Within r2SCAN, TcIrGa₄ [F222] is found to have a theoretical band gap Eg of 0.73 eV. CsFe₂Cl₇ [P2₁] was studied in PBE, where its theoretical band gap Eg equals 1.47 eV. Within HSE06, Cs₂AgBiI₆ [I4/m] is found to have a theoretical band gap Eg of 1.74 eV. Tl2HfS3 [C2/m] was studied in r2SCAN, where its theoretical band gap Eg equals 1.38 eV. Measurements on Li2ZrO3 (C2/c) find a smallest direct gap of 5.5 eV (powder, UV-vis diffuse reflectance). Within GW (G₀W₀@r2SCAN), monoclinic Li₂ZrO₃ is found to have a theoretical band gap Eg of 6.31 eV. Within HSEsol, BaZnOTe [Cmcm] is found to have a theoretical band gap Eg of 2.26 eV. Within r2SCAN, NpIr2Ge2 [I4/mmm] is found to have a theoretical band gap Eg of 0.00 eV. Within r2SCAN, K3Mn2P2F [P4/nmm] is found to have a theoretical band gap Eg of 0.68 eV. Within r2SCANh, Cs₂NbOBr₅ [I4mm] is found to have a theoretical band gap Eg of 2.36 eV. La₂RhBr₂ [R-3m] was studied in r2SCAN+D3, where its theoretical band gap Eg equals 0.00 eV. Within r2SCAN+rVV10, Be₂ZnP₂ [Ibam] (no spin) is found to have a theoretical band gap Eg of 0.59 eV. ZnGaAlTe₄ [I-4] was studied in HSE06, where its theoretical band gap Eg equals 2.02 eV. Within HSE06, MgSiF6 [R-3] is found to have a theoretical band gap Eg of 10.11 eV. LiBaFeTe₃ [Cmcm] was studied in r2SCAN, where its theoretical band gap Eg equals 0.84 eV. SrSnN₂ [I-42d] was studied in HSE06, where its theoretical band gap Eg equals 2.19 eV. Within PBE, NaNdSe₂ [R-3m] (remark: 4f levels left out) is found to have a theoretical band gap Eg of 1.79 eV. double perovskite Ba₂MgTeO₆ was studied in G0W0 with spin-orbit coupling, where its theoretical band gap Eg equals 4.73 eV. Within HSE06, LiBeN [I-4m2] is found to have a theoretical band gap Eg of 1.89 eV. Within HSE06, Tl₂Pb₂Se₃ [R-3m] is found to have a theoretical band gap Eg of 0.27 eV. Within DD-r2SCANH with spin-orbit coupling, Ba2(SeO3)(SeO4) [P21/m] is found to have a theoretical band gap Eg of 7.44 eV. K₃AsS₄ [I-43m] was studied in DD-RSH-CAM with spin-orbit coupling, where its theoretical band gap Eg equals 4.66 eV. CsBeF₃ [Pnma] was studied in r2SCAN+rVV10, where its theoretical band gap Eg equals 7.73 eV. LaGeTe [Pnma] was studied in PBE, where its theoretical band gap Eg equals 0.00 eV. Within DD-r2SCANH with spin-orbit coupling, Sr₂LuSbO₆ [I4/m] is found to have a theoretical band gap Eg of 6.91 eV. Within HSE06, LiBi₃O₄I₂ [Amm2] is found to have a theoretical band gap Eg of 2.74 eV. Within r2SCANh, rock-salt ThN is found to have a theoretical band gap Eg of 0.00 eV. Within HSE06, AgBa2ScO4 [P4/mmm] is found to have a theoretical band gap Eg of 3.17 eV. Within r2SCAN+D4, PtBr₄ [P2/c] is found to have a theoretical band gap Eg of 1.05 eV. Within PBE, Li₂MgGeSe₄ [Pmn2₁] is found to have a theoretical band gap Eg of 1.73 eV. LuYO₃ [Cm] was studied in HSE06, where its theoretical band gap Eg equals 5.51 eV. TlBiHf₂O₆ [Pmc2₁] was studied in HSE06, where its theoretical band gap Eg equals 3.59 eV. SrNiZnP2 [P4/nmm] (no spin) was studied in r2SCAN, where its theoretical band gap Eg equals 0.00 eV.